DFT results

| crystal | symmetry | case | theory | remark | result | expt. |
|---|---|---|---|---|---|---|
| intermetallic Nb2TiNi | P4mm | - | HSE06 | doubtful | mean Fermi velocity 2.772 10⁵ m/s | - |
| Rb2Ag2TiSe4 (rubidium silver titanium selenide) | C222 | - | r2SCAN+D3(BJ)-ATM | - | mean electronic relative permittivity 5.059; long-wavelength refractive index (mean over directions) 2.249 | - |
| copper zinc silicon sulfide (Cu2ZnSiS4) | Pc | - | N12 | - | formation energy -0.54 eV/atom | - |
| SrCaBi4O8 | Cm | +2.4% biaxial strain in the (100) plane | r2SCAN+D3(BJ) | - | longest distance from O to its first shell of neighbours 2.298 Å; strain normal to the (100) plane -1.113 % | - |
| CsLuS2 (cesium lutetium sulfide) | P63/mmc | - | AM05 | - | volume 27.2 Å³/atom | - |
| SrBaAsBr | R3m | - | DSH | - | calculated smallest direct gap 2.611 eV | - |
| delafossite cuprous aluminate | R-3m | -0.8% uniaxial strain along [11-20] | PBEsol | - | static dielectric constant 9.7 | unstrained CuAlO2 (R-3m): static permittivity 5.5 (single crystal, along c, polarized infrared reflectance) |
| NaO2Cl | C2/c | - | LDA | - | calculated smallest direct gap 2.316 eV | - |